First-principles data

HSE06 hybrid DFT run on Pd3NiCu2 (P4/mmm), (110) surface, 6.2 Å film (remark: doubtful: it includes the strain energy of another functional's geometry) finished: surface energy = 1.18 J/m²
GGA-PBEsol run on InGaF6 (R-3) finished: bulk modulus = 26 GPa
SevenNet-l3i5 (machine-learned potential) run on Zr2RhNi6 (C2/m) finished: formation energy = -0.42 eV per atom
HSE06 hybrid DFT run on ScKSe2 (R3m, No. 160) finished: volume = 26.3 Å³ per atom
GGA-PBEsol run on PtPd3Bi8 (R-3) finished: lowest optical phonon at the zone centre (negative if imaginary) = 32.88 cm⁻¹
HSE06 hybrid DFT run on Ag3MnSe4 (I-42m, No. 121), (100) surface, 11.7 Å thick finished: largest spin moment on one atom = 3.920 μB
optB86b-vdW run on TaPdZn2 (P4/mmm), (110) surface, 4.1 Å film (remark: doubtful: the k-mesh, or the interpolation on it, may be too coarse) finished: work function = 4.47 eV
PBEsol+DMFT run on ZnTi3N (R-3m, No. 166) finished: largest lasting moment of a d shell in the paramagnet = 0.171 μB, largest instantaneous moment of a d shell = 1.633 μB, mass enhancement of the quasiparticles = 1.295
vdW-DF-cx run on ordered Hf0.5Ti0.5Se2 (Imma, No. 74), (110) surface, 7.7 Å thick (remark: doubtful: it includes the strain energy of another functional's geometry) finished: surface energy = 0.64 J/m²
r2SCAN meta-GGA run on TiTa2C3 (Pmmm, No. 47), neutral Ta_Ti, 48-atom supercell, referenced to the pure elements finished: formation energy = 0.85 eV
HSE06 hybrid DFT run on Cu3AsS4 (P-43m, No. 215), W_As, 1-in-4 replacement finished: density of states within about 0.4 eV of the Fermi level = 0.184 states/eV per atom
rMS-RPBEl run on m-VLaO4 finished: calculated widest gap near the Fermi level = 3.829 eV, calculated gap between filled and empty levels = 3.829 eV; vs lab value: band gap = 3.4 eV (monoclinic monazite, powder, 300 K, diffuse reflectance)
optB88-vdW run on WIr3ZrHf (R3m, No. 160) (remark: doubtful: the cell and its end members may not have kept one structure) finished: energy of mixing from HfZrW4 and HfZrIr4 in the F-43m structure = -103.9 meV/atom
r2SCAN meta-GGA run on GaRbP (C2/m, No. 12), (010) surface, 9.9 Å thick finished: calculated smallest direct gap = 0.924 eV
r2SCAN meta-GGA run on In6Al2N4AsP3 (Cm) finished: volume = 21.1 Å³ per atom
rev-vdW-DF2 run on Ca2RhPt3 (R-3m), neutral Ca vacancy, 24-atom cell finished: density of states within about 0.4 eV of the Fermi level = 0.521 states/eV per atom